Calculated properties

| crystal | space group | case | measured | method | remark | result |
|---|---|---|---|---|---|---|
| Sb4Se3Te3 | No. 12 | - | - | PBEsol | without LO-TO splitting | top zone-centre optical mode 186 cm-1 |
| SnPtS2Se2 | C2/m | sheet, 2 layers | - | PBE+D3(BJ) | - | electron affinity χ 4.9 eV |
| 1T-hafnium diselenide | No. 164 | free-standing 2D crystal, 2 layers | - | PBE0@PBE | - | electron affinity χ 4.4 eV |
| (0 1 0) AlGa2InP4 surface | No. 8 | 9.9 Å film | - | PBE+D3(BJ) | - | VBM depth below vacuum 5.4 eV |
| Li4SSe | No. 166 | sulfur-site arsenic, 14.3% As | - | vdW-DF-cx | - | net magnetic moment of the simulation cell (spin only) 0.999 μB; highest spin magnetic moment among all atomic sites 0.295 μB |
| Fe2SeS | - | free-standing 2D crystal | - | LDA | doubtful: the cell and its end members may not have kept one structure | mixing energy relative to isostructural FeS and FeSe sheets -5.798 meV per atom |
| YLa3 | - | (0001) thin film, about 9 Å thick, with Ca for the outermost La | - | PBE | - | avg. NN distance r_NN 3.546 Å; thickness t measured between outermost atomic centres 6.165 Å; substituent–host NN distance in the slab 3.697 Å |
| (1 0 0) Ga2In3As4Sb surface | No. 44 | 4.2 Å film | - | PBE+D3(BJ) | - | computed electronic band gap 1.0 eV |
| WMoS2Te2 | Cm | sheet, 1 layer | - | HSE06@PBE | - | VBM depth below vacuum 5.2 eV |
| In3ScN4 | No. 221 | neutral scandium-site vacancy, 32-atom cell | - | PBEsol | - | average displacement of first-nearest-neighbor atoms away from the defect site 0.156 Å; max. displacement of host atoms 0.156 Å |
| AlGaP2 | No. 160 | neutral gallium-on-aluminum antisite, 28-atom cell, from the pure elements | - | r²SCAN+rVV10 | - | E_f 0.1 eV |
| δ′-Ti2N | I41/amd | - | Ti2N (P42/mnm): formation enthalpy -397.4 kJ/mol, or -1.373 eV/atom (handbook value quoted as experimental) | PBEsol | - | formation enthalpy -1.5 eV/atom |
| ZrSSe | - | Sb substituting for S in a sheet, 1 in 12 | - | r2SCAN | doubtful | work function Φ 6.0 eV |
| Al2SeS | - | neutral aluminum-site vacancy (next to 1 Al and 3 Se) in a sheet, 36-atom cell | - | PBEsol | doubtful: the moment doesn't fit the electron count, so bands are partly filled on this k-mesh | computed largest E_g near the Fermi energy 1.579 eV; computed energy separation between the highest filled and lowest empty states 0.000 eV |
| WN | P63mc | (11-20) surface, 7.2 Å film | - | PBEsol | - | density of states within about 0.2 eV of the Fermi energy 0.429 states/eV per atom |
| Ba2NbTiO6 | P4/mmm | neutral O interstitial, 30-atom cell | - | vdW-DF-cx | doubtful | density of states within about 0.4 eV of the Fermi energy 0.105 states/eV per atom |
| Li3Ga2AlO6 | C2/m | - | - | LDA | - | electron band mass 0.49 mₑ |
| In4Al4AsP3Sb4 | R3m | - | - | PBE | doubtful: the gap is so narrow that the bands may be crossed or inverted | computed electronic band gap 0.0 eV |
| AlInP2 | No. 115 | aluminum-site magnesium, 1 in 8 | - | PBE | - | lattice parameter along the a axis 4.062 Å; c lattice constant 5.746 Å; avg. dopant–NN distance (4 neighbors) 2.532 Å; volumetric strain based on volume per atom 1.102 % |
| AlB2N3 | No. 36 | - | - | PBE0@PBE | - | computed largest E_g near the Fermi energy 6.340 eV; computed energy separation between the highest filled and lowest empty states 6.340 eV |
| PtMnSb | - | (110) thin film, about 11 Å thick | - | PBE | - | density of states within about 0.2 eV of the Fermi energy 0.404 states/eV per atom; spin polarization around the Fermi energy 44.23 %; highest spin magnetic moment among all atomic sites 3.877 μB |
| GeSi3O8 | Cmmm | neutral Si vacancy (site 1 of 2), 24-atom cell | - | PBEsol | doubtful: the moment doesn't fit the electron count, so bands are partly filled on this k-mesh | net magnetic moment of the simulation cell (spin only) 3.656 μB; highest spin magnetic moment among all atomic sites 0.324 μB |
| Al3GaPSb3 | No. 8 | - | - | r2SCAN | doubtful: it includes the strain energy of another functional's geometry | formation enthalpy -0.3 eV/atom |
| normal spinel zinc orthostannate | No. 227 | - | - | PBE | - | formation enthalpy -1.4 eV/atom |
| (11-20) GaInNAs surface | No. 160 | 3.6 Å film | - | PBEsol | - | VBM depth below vacuum 5.2 eV |
| W3MoO12 | P4 | Nb substituting for W (site 1 of 3), 1 in 6 | - | LDA | doubtful: it includes the strain energy of another functional's geometry | substitution energy E_sub 0.9 eV |
| (0 1 0) FeB-type titanium monosilicide surface | No. 62 | 5.4 Å film | - | LDA | - | work function Φ 4.1 eV |
| Ag | Fm-3m | - | - | r2SCAN | - | density of states within about 0.2 eV of the Fermi energy 0.243 states/eV per atom; mean Fermi speed 15.13 10⁵ m/s |
| α-cristobalite silica | No. 92 | - | SiO2 (amorphous, fused silica): band gap 9.0 eV (298 K) | PBE | - | computed largest E_g near the Fermi energy 5.623 eV; computed energy separation between the highest filled and lowest empty states 5.623 eV |
| GaAlN2 | P3m1 | neutral Al interstitial, 36-atom cell | - | PBEsol | - | net magnetic moment of the simulation cell (spin only) 1 μB; highest spin magnetic moment among all atomic sites 0.212 μB |
| Ni3Co2Fe5 | No. 123 | iron-site zinc (next to 8 Co and 4 Fe), 20% Zn | - | PBEsol | - | lattice parameter along the a axis 2.499 Å; c lattice constant 17.45 Å; avg. dopant–NN distance (12 neighbors) 2.523 Å; volumetric strain based on volume per atom 1.224 % |
| ScGe2SbTe5 | No. 156 | neutral antimony-on-scandium antisite, 36-atom cell | - | rev-vdW-DF2 | - | computed largest E_g near the Fermi energy 0.451 eV; computed energy separation between the highest filled and lowest empty states 0.451 eV |